Simulation summary

Formula & Space group & System & Functional & Theoretical bandgap energy [eV] & lab value \\
\hline
Hf$_{3}$Zr$_{2}$Ti$_{2}$N$_{7}$ (100) & C2/m & 9.8 Å thick layer & rev-vdW-DF2 & 0.00 & - \\
SrBiO$_{2}$Cl (010) & P2$_{1}$/m & 8.4 Å thick layer & HSEsol & 4.35 & bulk SrBiO2Cl (Cmcm): band gap 3.5 eV (powder) \\